formula; symmetry; system; method; remark; result; lab value
Nb5WCN5; Cm; -; r²SCAN; -; "length of lattice vector a 12.28 Å; b-axis length 2.963 Å; lattice constant c 7.574 Å"; -
YNi2Ge; P63/mmc; (10-10) surface plane, 7.0 Å slab; DFT-LDA; -; vacuum work function 3.59 eV; -
Co6BSn2; Fm-3m; (111) surface plane, 8.6 Å slab; GGA-PBEsol; -; surface formation energy 1.97 J/m^2; -
C54 RuAl2; -; Fe_{Ru}, 1 of 16 replaced; AM05; doubtful: it includes the strain energy of another functional's geometry; substitution energy 1.06 eV; -
Cu4Zn3Al2; P-3m1; -; r²SCAN; -; density of electronic states g(E) within roughly 0.2 eV on either side of the Fermi level 0.160 states/eV per atom; -
CoSn; P63/mmc; (10-10) surface, 13.3 Å film; HSE; -; theoretical VBM–CBM gap 0.00 eV; bulk CoSn (P6/mmm): band gap = 0 eV (metallic, no gap)
YScIn2N4; C2/m; -; r²SCAN+rVV10+SOC; -; "theoretical width of the largest electronic gap close to E_F 1.488 eV; theoretical HOMO-LUMO gap 1.488 eV"; -
In4GaAs5; I-4m2; (100) surface plane, 8.5 Å slab; HSE; -; surface formation energy 0.54 J/m^2; -
Hf2SnS4Se2; Cm; atomically thin sheet, 1-layer slab; r²SCAN+D3(BJ); -; E_form -1.26 eV/atom; -
InAl2P3; P3m1; Ge substituting for Al (site 4 of 4), 1 in 16; r²SCANh; -; theoretical HOMO-LUMO gap 0.000 eV; -
La2AuSb4; P-4m2; Sn substituting for Sb (site 2 of 3), 12.5% Sn; r²SCAN; doubtful: differences from other cells or methods may come from unequal k-meshes, smearings or other settings; "length of lattice vector a 4.501 Å; lattice constant c 10.10 Å; mean dopant-site bond length (CN = 8) 3.325 Å; ΔV/V (per-atom volumes) -0.070 %"; -
Cd4ZnSTe4; Imm2; (100) surface, 8.9 Å film; GGA-PBEsol; doubtful: the cells may differ in a second way, such as a distortion that only some of them made, so their differences needn't come from the stated change; surface formation energy 0.28 J/m^2; -